Simulation summary

When Fr2MoOI5 (space group I4mm, no. 107) (-3% strain applied along the [110] axis) is calculated with HSE06 (remark: not the ground state), the largest atomic spin magnetic moment is 0.473 μB, the strain energy is 0.966 meV/atom and the uniaxial tensile stress (negative in compression) is -0.215 GPa.
We ran DD-r²SCANH on SrAl4O7 (space group C2/c) (+2% uniaxial strain along [010]) and found that its computed bandgap energy is 7.59 eV. Experimentally, SrAl4O7 (C2/c) has an optical gap of 5.11 eV (powder, doped with 15% Dy3+, combustion synthesis, UV absorption).
We ran PET-OMat-S (machine-learned potential) on YV2Ga2 (space group I4/mmm) (at 5 GPa) and found that its lowest Γ-point phonon frequency excluding acoustic modes (imaginary reported as negative) is 141.1 cm-1.
We ran HSE06 on TaMoVCrC2 (space group P4mm) (+2% uniaxial strain along [110]) and found that its electronic density of states near the Fermi level (within about 0.2 eV) is 0.423 states/eV per atom, its strain energy is 8.127 meV/atom and its uniaxial tensile stress (negative in compression) is 10.97 GPa.
We ran PBEsol on Ca2O2Cl3 (space group C2/m) and found that its volume per atom is 21.7 Å³/atom.
When GaAlN2 (gallium aluminum nitride) (space group Cm, no. 8) is calculated with PET-MAD-S 1.6 (machine-learned potential), the volume per atom is 10.9 Å³/atom.
We ran r²SCAN+rVV10 on h-BN (space group P63/mmc) and found that its lowest Γ-point phonon frequency excluding acoustic modes (imaginary reported as negative) is 52.53 cm-1, its lattice thermal conductivity at 300 K, averaged over x, y and z is 223.4 W m⁻¹ K⁻¹, its phonon thermal conductivity κph in the plane normal to c at 300 K is 332.1 W m⁻¹ K⁻¹, its lattice thermal conductivity κL along c at 300 K is 5.941 W m⁻¹ K⁻¹ and its average κL at 300 K (isotopically pure) is 278.0 W m⁻¹ K⁻¹. Experiment gives it a thermal conductivity of 25.1 W/(m K) (hexagonal, ceramic, hot-pressed, density 2.0 g/cm3), a thermal conductivity of 390 W/(m K) (polycrystal, in the basal plane, 295 K, steady state) and a thermal conductivity of 2.9 W/(m K) (hexagonal (α-BN), along c).
We ran HSE06+BSE on akimotoite (MgSiO3) (space group R-3, no. 148) (+4.5% strain applied along the [0001] axis) and found that its BSE refractive index at 589 nm is 1.780. In experiments on unstrained MgSiO3 (clinoenstatite), the refractive index is 1.654 (at 589 nm, single listed index).